Calculated properties

- Lu<sub>4</sub>O<sub>9</sub>Sr<sub>3</sub> (R3, no. 146), site: Sr1: an estimate of Ce³⁺'s light (r²SCAN+U ΔSCF and a learned potential's force constants, scaled to measurement) estimated photon energy of 5d → 4f emission from trivalent cerium 2.11 eV